We ran MACE-MPA-0 (machine-learned potential) on Ni7Hg (Fm-3m) and found that its cell volume per atom is 12.1 A^3/atom.
We ran SevenNet-l3i5 (machine-learned potential) on Pt₂CdZnMg₂O₈ (No. 44) and found that its cell volume per atom is 12.1 A^3/atom.
We ran PBEsol+D3 on Cd₂SeO (No. 115) and found that its cell volume per atom is 20.6 A^3/atom.
When Mg₃GeN (No. 221) is calculated with PET-MAD-S 1.6 (machine-learned potential), the cell volume per atom is 15.3 A^3/atom.
When Co₂SbAsTe₂ (No. 4) is calculated with DFT-r2SCAN, the cell volume per atom is 19.2 A^3/atom.
We ran MACE-MPA-0 (machine-learned potential) on Sc2SiSe (R-3m) and found that its cell volume per atom is 20.5 A^3/atom.
When AlNi (No. 191) is calculated with DFT-r2SCAN, the cell volume per atom is 13.7 A^3/atom. Measurements on AlNi (Pm-3m) find a volume of 11.96 Å³/atom (diffraction).
We ran PET-OMAD-S+D3(BJ) (machine-learned potential) on NbCu₃Se₃Te (No. 160) and found that its cell volume per atom is 21.1 A^3/atom.
When TiVSiC₃ (No. 156) (6 GPa) is calculated with DFT (LDA), the cell volume per atom is 10.9 A^3/atom.
We ran PET-OMat-S (machine-learned potential) on SnPt₂Sc (No. 194) and found that its cell volume per atom is 19.1 A^3/atom. In experiments on SnPt2Sc (Fm-3m), the volume is 17.28 Å³/atom (diffraction).
When Sr₂TeI₂ (No. 164) is calculated with PET-OMAD-S+D3(BJ) (machine-learned potential), the cell volume per atom is 38.1 A^3/atom.
We ran CAM-B3LYP on BiSrKBr₆ (No. 149) and found that its cell volume per atom is 40.9 A^3/atom.